Within r2SCAN meta-GGA, Sn₄S₆SeTe in R3m is found to have a lattice parameter a of 7.658 Å and a c of 18.03 Å. A (11-20) slab of Mo₄GaGeC₂ in P-6m2 (t_film = 6.2 Å) was studied in DFT-LDA (remark: doubtful: it includes the strain energy of another functional's geometry), where its specific surface energy equals 2.62 J/m2. A Sc_La⁰ center (site 1 of 2) in La₃Y₂ScTe₆ in C2/m (cell size N_atoms = 36) was studied in r2SCAN meta-GGA, where its electronic density of states near the Fermi level (within about 0.4 eV) equals 0.719 states/eV per atom. A Cd_Ga center in La₂GaTe in Cmcm (site fraction 1/8) was studied in r2SCAN meta-GGA, where its energy of substitution equals 0.85 eV. Within HSE06 hybrid DFT, a (110) slab of cobaltous chromate in Cmcm (t_film = 8.9 Å) is found to have an ionization potential (IP) of 6.41 eV. Within PET-MAD-S 1.6 (machine-learned potential), La₂Ir₂Cu in Immm is found to have a ΔHf of -0.60 eV atom⁻¹. As₅P₃ in P1 was studied in DFT-LDA (remark: doubtful: it relaxed to a cell whose proportions differ from the given one's by over 8%), where its ΔHf equals 0.08 eV atom⁻¹. Within HSE06 hybrid DFT, Re substituting for Ta in MgTa2O6 in P42/mnm (1 in 8) (remark: doubtful) is found to have a calculated maximum gap around the Fermi energy of 1.369 eV. Measurements on MgTa2O6 (P42/mnm) find an optical gap of 4.28 eV (at an unstated temperature, from the absorption edge in transmission, on a single crystal). A (11-20) slab of HfNiP in P6₃/mmc (t_film = 5.5 Å) was studied in r2SCAN meta-GGA, where its electronic density of states near the Fermi level (within about 0.2 eV) equals 0.719 states/eV per atom. Within HSE12s, a (110) slab of Y₄HfN₅ in I4/m (t_film = 16.0 Å) is found to have a vacuum work function of 1.99 eV. The (110) surface of Sc3Ru2Cu in P4/mmm (6.8 Å film) was studied in r2SCAN meta-GGA, where its vacuum work function equals 4.08 eV. Within r²SCAN+D3(BJ), Nb₂WReSe₈ in Pmm2 (remark: doubtful) is found to have an electronic density of states near the Fermi level (within about 0.4 eV) of 0.362 states/eV per atom and a spin polarization near EF of -19.39 %. A (100) slab of CaMgGe in Pnma (t_film = 11.1 Å) was studied in HSE03+SOC, where its calculated smallest valence-to-conduction band gap at the same k-point equals 0.296 eV. A V_Si⁰ center (next to 3 C and 1 Ge) in Si₄C₃Ge in Pmn2₁ (cell size N_atoms = 32) was studied in r2SCAN meta-GGA, where its average outward displacement of the defect's nearest neighbors equals -0.441 Å and its largest host-atom relaxation distance equals 1.818 Å. Ta₂Nb₂CN₃ in P-3m1 was studied in HSE12, where its electronic density of states near the Fermi level (within about 0.2 eV) equals 0.282 states/eV per atom. In2GaAl2As5 in I-4m2 was studied in HSE06 hybrid DFT, where its calculated maximum gap around the Fermi energy equals 1.287 eV and its calculated HOMO-LUMO gap equals 1.287 eV. Within r²SCAN+rVV10, a F_O center in a sheet of germanous oxide (site fraction 1/16) (remark: doubtful) is found to have a vacuum work function of 4.53 eV. Within r²SCAN+SOC, a (110) slab of SnPtGe in F-43m (t_film = 6.6 Å) (remark: doubtful) is found to have an electronic density of states near the Fermi level (within about 0.2 eV) of 0.441 states/eV per atom. The (101) surface of Hf4IrAs in P4/mcc (8.4 Å film) was studied in r2SCAN meta-GGA, where its nearest-neighbor distance averaged over all atoms equals 2.670 Å, its slab thickness between the outermost nuclei equals 6.941 Å and its shortest nearest-neighbor distance equals 2.566 Å. A V_O⁰ center (next to 1 Co) in Sr₂LaCoMnO₇ in I4mm (cell size N_atoms = 48) was studied in HSE06 hybrid DFT (remark: doubtful: the run may have ended in a false, metastable or unconverged electronic or spin state), where its electronic density of states near the Fermi level (within about 0.4 eV) equals 0.039 states/eV per atom, its spin polarization near EF equals 98.09 %, its total spin moment ms of the cell equals 16 Bohr magnetons and its largest local magnetic moment (spin contribution) equals 2.987 Bohr magnetons. Cd3HgSSe3 in Amm2 was studied in SCAN+rVV10, where its ΔHf equals -0.55 eV atom⁻¹. PtCoGe in P3m1 was studied in SevenNet-l3i5 (machine-learned potential), where its single-crystal elastic constant C44 equals 10.01 GPa, its Poisson's ratio from the Hill-averaged bulk and shear moduli equals 0.453, its polycrystalline P-wave velocity equals 3.817 km s⁻¹, its transverse sound velocity vt of the polycrystalline aggregate equals 1.114 km s⁻¹ and its Debye temperature ΘD from the average sound velocity equals 157.2 K. Within DFT (PBEsol), Ti₆CuTe₂ in P-62m is found to have a ΔHf of -0.41 eV atom⁻¹. Cd₃ZnHg₂O₆ in C2/m was studied in r2SCAN meta-GGA, where its ΔHf equals -0.96 eV atom⁻¹. Within r2SCAN meta-GGA, the (001) surface of MnAu2Ag6 in C2/m (18.1 Å film) (remark: doubtful) is found to have an electronic density of states near the Fermi level (within about 0.2 eV) of 0.293 states/eV per atom. A W_Si center (4-fold site) in BaSi₄O₉ in P-6c2 (site fraction 1/8) was studied in HSE06 hybrid DFT, where its energy of substitution equals 5.24 eV. Within DFT (PBEsol), PbSiGe₁₆C₂ in Pm is found to have a ΔHf of 0.33 eV atom⁻¹. Within r2SCAN meta-GGA, a V_P⁰ center in Sc₈P₃Te₃S in R-3m (cell size N_atoms = 30) is found to have an electronic density of states near the Fermi level (within about 0.4 eV) of 0.536 states/eV per atom. A (11-20) slab of PdNiAuIn₂ in P3m1 (t_film = 6.5 Å) was studied in vdW-DF-C09, where its electronic density of states near the Fermi level (within about 0.2 eV) equals 0.535 states/eV per atom. A (11-20) slab of CoCu₂Al₃ in P3m1 (t_film = 8.2 Å) was studied in DFT-LDA, where its vacuum work function equals 4.37 eV. A (11-20) slab of TiSi₂C₃ in P3m1 (t_film = 6.3 Å) was studied in r2SCAN meta-GGA, where its ionization potential (IP) equals 4.70 eV. A V_Sc⁰ center (13-fold site) in Sc₃Rh₂Ag in P4/mmm (cell size N_atoms = 24) was studied in r2SCAN meta-GGA, where its average outward displacement of the defect's nearest neighbors equals -0.046 Å and its largest host-atom relaxation distance equals 0.177 Å.